crystal & symmetry & case & expt. & method & bulk modulus K [GPa] \\
\hline
ZrRu2Ge2 & I4/mmm, tetragonal & - & - & PBEsol & 183 \\
ordered MgZr0.5Ti0.5O3 & R3, rhombohedral & 1 + 1 superlattice & - & SevenNet-l3i5 (machine-learned potential) & 155 \\
Sc3Ru2Co & P4/mmm, tetragonal & - & - & MACE-MPA-0 (machine-learned potential) & 136 \\
HgGeBiSb & I212121, orthorhombic & 1 + 1 superlattice & - & SevenNet-l3i5 (machine-learned potential) & 38 \\
SrCuP & P-6m2, hexagonal & - & - & PET-OMat-S (machine-learned potential) & 63 \\
CaUSi4 & I-4m2, tetragonal & 1 + 1 superlattice & - & PET-OMat-S (machine-learned potential) & 85 \\
ordered Sc0.5Al0.25Ga0.25N & Pm, monoclinic & 1 + 1 superlattice & - & r2SCAN & 163 \\
LaMnGa & P4/nmm, tetragonal & - & - & SevenNet-l3i5 (machine-learned potential) & 43 \\
CoNiPdInSb & Pmm2, orthorhombic & 1 + 1 superlattice & - & PET-OMat-S (machine-learned potential) & 124 \\
ZrGeO4 & I41/amd, tetragonal & - & ZrGeO4 (I41/a): bulk modulus 238 GPa (high-pressure angle-dispersive powder X-ray diffraction) & rigid-ion Morse (force field) & 234 \\
La2Lu2Si2O & I4/mmm, tetragonal & - & - & SevenNet-l3i5 (machine-learned potential) & 93 \\
Mo2NiPt & P2/m, monoclinic & 2 + 2 superlattice & - & PBEsol & 283 \\
Ti2Al3Pt3 & R-3m & 1 + 1 superlattice & - & PBEsol & 183 \\
Yb2PdPtSb2 & P-4m2 & 1 + 1 superlattice & - & PBEsol & 91 \\
RbBrF & I4/mmm, tetragonal & - & - & PET-MAD-S 1.6+D3(BJ) (machine-learned potential) & 24 \\
rock-salt ZrC & Fm-3m, cubic & - & bulk modulus 220 GPa (single crystal, 298 K) & r2SCAN & 231 \\
K2Na2PoTe & P4mm, tetragonal & 1 + 1 superlattice & - & PET-MAD-S 1.6 (machine-learned potential) & 17 \\
TaNbV2Cr2 & Imm2 & 1 + 1 superlattice & - & SevenNet-l3i5 (machine-learned potential) & 224 \\
La2NiPtGe4 & C2/m, monoclinic & 2 + 2 superlattice & - & SevenNet-l3i5 (machine-learned potential) & 87 \\
ordered Mo0.5W0.5O3 & P3, trigonal & 1 + 1 superlattice & - & LDA & 111 \\
BaPtSnGe2 & I4mm, tetragonal & - & - & PET-MAD-S 1.6 (machine-learned potential) & 73 \\
MgAs2 & I4122, tetragonal & - & - & r2SCAN & 43 \\
AlAg & P-6m2, hexagonal & 3 + 3 superlattice & - & r2SCAN & 99 \\
Ca4Co3Ir3Pb2 & R-3m, rhombohedral & 1 + 1 superlattice & - & MACE-MPA-0 (machine-learned potential) & 91 \\